Simulation summary

[vdW-DF3-opt2] Nb-Co compound Nb2Co in No. 140, biaxial ε∥ = +3%, (110) plane: average DOS within approximately ±0.2 eV of the Fermi level = 0.903 states/eV per atom, energy relative to the unstrained structure = 18.93 meV per atom, average of the two in-plane principal stresses (tension taken as positive) = 6.440 GPa
[MS2] CdAl2S4 (cadmium aluminum sulfide) in No. 111: volume = 22.5 Å^3/atom; vs experimental value: CdAl2S4 (I-4): volume 22.82 Å³/atom (diffraction)